TbTe3 (Cmcm): theory against experiment

Debye temperature
- calculated, r²SCAN+rVV10: 195 K
- expt.: 180 K (approximate value)

Formation energy
- calculated, rev-vdW-DF2: -0.958 eV/atom
- calculated, r²SCAN+rVV10: -1.102 eV/atom
- expt.: -386.7 kJ/mol, or -1.002 eV/atom (formation enthalpy, powder, 298 K, EMF of concentration cells)